Computed values

- Ce2SnSiO8 (I-4m2): SevenNet-0 (machine-learned potential) mean atomic volume 14.3 A^3/atom
- NaLaSn2O6 (Fm-3m), at 2.5 GPa: r²SCAN mean atomic volume 12.9 A^3/atom
- Ga5Te3S2 (I4/mmm): PET-OMAD-S (machine-learned potential) mean atomic volume 22.0 A^3/atom
- Pb3GeS4 (P4/mmm): r²SCAN mean atomic volume 25.2 A^3/atom
- ellisite (Tl3AsS3) (R3m): MACE-MPA-0 (machine-learned potential) mean atomic volume 28.7 A^3/atom; vs measured: volume = 26.41 Å³/atom (diffraction)
- Sn4As3 (R-3m), +3.6% uniaxial strain along [1-100]: PET-MAD-S 1.6 (machine-learned potential) mean atomic volume 25.9 A^3/atom; vs measured: unstrained Sn4As3 (R-3m): volume = 24.76 Å³/atom (diffraction)
- VBe12 (I4/mmm), +1% biaxial strain in the (001) plane: PET-OMat-S (machine-learned potential) mean atomic volume 8.5 A^3/atom
- Ruddlesden–Popper Mn2Ca3O7 (Cmc2_1): PET-OMat-S (machine-learned potential) mean atomic volume 11.6 A^3/atom; vs measured: volume = 11.10 Å³/atom (298 K, diffraction)
- calcium disilicide (P4_332): PBE mean atomic volume 21.6 A^3/atom; vs measured: CaSi2 (P-3m1): volume = 22.25 Å³/atom (diffraction)
- Li2F (P-3m1), +0.8% uniaxial strain along [11-20]: PBE mean atomic volume 12.3 A^3/atom
- Co8MoNbTa2 (P3m1), +0.8% uniaxial strain along [0001]: PBE mean atomic volume 12.7 A^3/atom
- AlPtCoTi (Pmmm): PBE mean atomic volume 14.0 A^3/atom
- rock-salt RbBr (Fm-3m): PBE mean atomic volume 43.2 A^3/atom; vs measured: volume = 40.65 Å³/atom (diffraction)
- AgIr (P-6m2): PET-OMat-S (machine-learned potential) mean atomic volume 15.9 A^3/atom
- CrTi2ZrC4 (C2/m), +1% biaxial strain in the (001) plane: PBEsol mean atomic volume 10.4 A^3/atom
- niobium arsenide (I4_1md), -2.4% biaxial strain in the (001) plane: CHGNet 0.3.0 (machine-learned potential) mean atomic volume 17.8 A^3/atom; vs measured: unstrained NbAs (I41md): volume = 17.39 Å³/atom (diffraction)
- Si2GeSn (P-4m2): GFN1-xTB (tight binding) mean atomic volume 24.9 A^3/atom
- 2H-tungsten diselenide, -1.6% biaxial strain in the (0001) plane: LDA mean atomic volume 19.0 A^3/atom; vs measured: unstrained WSe2 (P63/mmc): volume = 20.26 Å³/atom (diffraction)
- TaTiGe2 (Pmm2), -2% biaxial strain in the (100) plane: MACE-MPA-0 (machine-learned potential) mean atomic volume 16.3 A^3/atom
- manganese niobate (P4_2/mnm): SevenNet-l3i5 (machine-learned potential) mean atomic volume 12.3 A^3/atom; vs measured: MnNb2O6 (Pbcn): volume = 11.73 Å³/atom (diffraction)
- Al2Sc2Y3N7 (R3m), -0.5% biaxial strain in the (0001) plane: PBE mean atomic volume 11.9 A^3/atom
- AlScN2 (P4/mmm): PBEsol mean atomic volume 9.9 A^3/atom
- SnRuSr2O6 (I4/m), -0.8% biaxial strain in the (001) plane: MACE-MPA-0 (machine-learned potential) mean atomic volume 13.1 A^3/atom
- SnZr3Ba4O12 (P4/mmm): r²SCAN mean atomic volume 14.7 A^3/atom